Calculated properties

- GaN, substitutional oxygen impurity at the nitrogen site (O_N), 12.5% O-doped, under +2% (0001) epitaxial strain: r2SCAN calculated widest gap near the Fermi level 1.673 eV, calculated gap between filled and empty levels 0.000 eV [experimental value: undoped GaN (wurtzite, P63mc): band gap = 3.45 eV (298 K)]
- AlNi (Pmmn): EAM (force field) volume 12.2 Å³ per atom [experimental value: AlNi (Pm-3m): volume = 11.96 Å³/atom (diffraction)]